Calculated properties

1. hexagonal K₃Bi [No. 194]: PET-OMAD-S (machine-learned potential) incompressibility 11 GPa
2. ordered Ge₀.₂₅Si₀.₇₅ [No. 5]: PBE (remark: doubtful: the gap is so narrow that the bands may be crossed or inverted) calculated min. direct gap 0.374 eV
3. YGaN₂ [No. 26]: PET-OMAD-S+D3(BJ) (machine-learned potential) Voigt–Reuss–Hill shear modulus 31.45 GPa, E_Hill 87.70 GPa, polycrystalline Poisson's ratio ν (Hill average) 0.394, longitudinal wave velocity of the polycrystalline aggregate 5.693 km s⁻¹, aggregate shear-wave velocity VS 2.378 km s⁻¹, elastic-constant Debye temperature TD 332.8 K
4. Ga2TeSe [P-6m2]: rVV10 (remark: doubtful) Voigt–Reuss–Hill shear modulus 16.79 GPa, E_Hill 42.25 GPa, c11 74.26 GPa, c12 21.99 GPa, c13 13.08 GPa, c33 36.34 GPa
5. NaCl-type LaS: PBE c44 23.97 GPa, polycrystalline Poisson's ratio ν (Hill average) 0.285, longitudinal wave velocity of the polycrystalline aggregate 4.923 km s⁻¹, aggregate shear-wave velocity VS 2.701 km s⁻¹, elastic-constant Debye temperature TD 305.1 K; vs observed: Debye temperature = 276 K (NaCl type, calorimetric, from specific heat at helium temperatures)
6. TiTaHfAl₉ [No. 42]: PET-OMat-S (machine-learned potential) V/N 16.3 Å³ per atom
7. MnP-type NiSi [No. 62], at 10 GPa: PBEsol lattice parameter along the a axis 5.023 Å, lattice parameter b 3.331 Å, unit cell dimension c 5.371 Å, calculated density 6.414 g/cm3, mean NN distance 2.239 Å, shortest Si nearest-neighbour distance 2.239 Å; vs observed: NiSi (Pnma): a = 5.15, b = 3.35, c = 5.6 Å (powder, X-ray diffraction, on the paper's own axes); NiSi (orthorhombic, Pnma) at ambient pressure: density = 5.92 g/cm³ (theoretical density)
8. Co2Au [P63/mmc], at 6 GPa: MACE-MPA-0 (machine-learned potential) V/N 13.2 Å³ per atom
9. Li₄AgI₅ [No. 139]: vdW-DF-cx calculated min. direct gap 2.965 eV
10. ordered W₀.₂₅Mo₀.₇₅S₁.₅Te₀.₅ [No. 44]: r²SCAN+rVV10 electron band mass 0.51 m_e
11. AgSn₃ [No. 221], +4.5% shear strain between [001] and [110]: PBE mean NN distance 3.250 Å, shortest Sn nearest-neighbour distance 3.250 Å, longest Sn bond length in the first coordination shell 3.355 Å
12. Al₂ZrO₅ [No. 63], +2% biaxial strain in the (001) plane: r²SCAN longest Al bond length in the first coordination shell 2.181 Å, ε⊥ (normal to the (001) plane) -2.088 %
13. RbPbI₂Br [No. 47], at 3 GPa: revTPSS V/N 38.9 Å³ per atom
14. MgZn₄CuO₆ [No. 156]: PBE total magnetic moment per atom 0.04 Bohr magnetons per atom
15. ordered Si₀.₅Ge₀.₂₅Sn₀.₂₅ [No. 156], -2.25% uniaxial strain along [1-100], other dimensions held: PBEsol electronic density of states near the Fermi level (within about 0.2 eV) 0.140 states/eV per atom, strain energy Es 4.101 meV/atom, uniaxial tensile stress (negative in compression) -2.460 GPa
16. Ni₄N [No. 215]: PET-OMAD-S (machine-learned potential) V/N 10.4 Å³ per atom